First-principles data

formula  symmetry  case  experimental value  method  remark  static relative permittivity
fluorite-type PbF2  -  -  static permittivity = 29.3 (cubic, temperature doubtful, printed as about 20 K)  LDA  -  24.3
rock-salt LiBr  Fm-3m  -  static permittivity = 13.2 (single crystal, 293 K, at 1 kHz)  GGA-PBEsol  -  12.5
ordered Ga0.5Al0.5N  C2/m  in the unit cell of ScAlN2  -  GGA-PBEsol  -  83.1
4H-ZnS  P63mc  +4.5% shear strain between [11-20] and [1-100]  unstrained ZnS (F-43m): static permittivity = 8.9 (300 K, oscillator fit to infrared reflectivity)  r2SCAN+D4  -  8.4
wurtzite CdS  P63mc  at 4 GPa  CdS (hexagonal, P63mc) at ambient pressure: static permittivity = 8.9 (single crystal)  GGA-PBE  doubtful  9.1
ordered Mg0.5Zn0.5O  P3m1  under uniaxial strain of +3.6% in the [0001] direction, other dimensions fixed  -  GGA-PBE  -  8.4
strontiofluorite (SrF2)  -  (110) in-plane biaxial strain of +2.4%  unstrained SrF2 (Fm-3m): static permittivity = 6.5 (300 K, 500 Hz to 100 GHz)  GGA-PBEsol  -  7.7
LuAl3O6  R3  in the unit cell of GaAl3O6  -  GGA-PBEsol  -  10.9
ordered AlSb0.5As0.5  P-4m2  -  -  GGA-PBEsol  doubtful  13.0
HfO2  P42/nmc  -1.6% biaxial strain in the (001) plane  unstrained HfO2 (phase not stated): static permittivity = 25 (298 K)  GGA-PBEsol  -  39.9
Cu2ScAlO4  P2/m  -  -  GGA-PBEsol  -  12.2
wurtzite AlSb  -  -  AlSb (F-43m): static permittivity = 12.04  r2SCAN+D3(BJ)  -  11.2
Ba2TiSnO6  Fm-3m  -  -  GGA-PBEsol  -  31.0
SrHfO3  Imma  -0.5% uniaxial strain along [100]  unstrained SrHfO3 (orthorhombic perovskite, Pnma): static permittivity = 26.2 (300 K, parallel-plate capacitance)  GGA-PBEsol  -  31.2
rhombohedral KNbO3  R3m  uniaxial strain ∥ [0001]: +1%  unstrained KNbO3 (Amm2): static permittivity = 1000 (single crystal, component paired with r42)  GGA-PBE  -  25.2
AlBN2  P3m1  -1.2% uniaxial strain along [0001]  -  GGA-PBEsol  -  10.4